Compound  Space group  Theory  Average volume per atom [Å³/atom]  measured
ZrTi2N3  P-3m1  DFT-r2SCAN  10.3  -
HfSiTe  P4/nmm, No. 129  DFT-PBE  23.1  volume = 21.84 Å³/atom (diffraction)
3C-SiC  F-43m  MACE-MPA-0 (machine-learned potential)  10.6  volume = 10.35 Å³/atom (diffraction)
Nb₃TaAl₈  Cm, No. 8  DFT-PBEsol  15.9  -
rhombohedral Bi  -  DFT (LDA)  33.6  volume = 34.99 Å³/atom (4 K, diffraction)
In₂PSb  P3m1, No. 156  PET-MAD-S 1.6 (machine-learned potential)  30.1  -
HgZnSSe  R3m, No. 160  MACE-MPA-0 (machine-learned potential)  25.3  -
Zn₄SO₃  P3m1, No. 156  MACE-MPA-0 (machine-learned potential)  14.1  -